Simulation summary

When Sr2InSbO6 (P21/c) is measured, the optical gap is 4.0 eV (roughly, leaving aside a weak absorption at lower energies, at room temperature, by diffuse reflectance, on a powder).
Q: What does DFT-HSE06 give for tetragonal Sr2InSbO6 (P4/mmm) (constrained to the Ba2InSbO6 lattice) (remark: doubtful: the step to a band edge, which was taken from another method's bands, may not hold here)?
A: The calculated smallest direct gap is 2.651 eV.

Q: What does DFT-PBE give for a 2D form of HfZrSeS3O2 (in-plane strain: +2%, biaxial)?
A: The calculated smallest direct gap is 1.629 eV.

Task: estimate the DFT-r2SCAN result for Ga5AlP5As (Cm) (+1% biaxial strain in the (001) plane).
Answer: calculated smallest direct gap 1.300 eV

Task: estimate the HSE06@PBE result for Ba2ZrPbO6 (Fm-3m).
Answer: calculated smallest direct gap 4.112 eV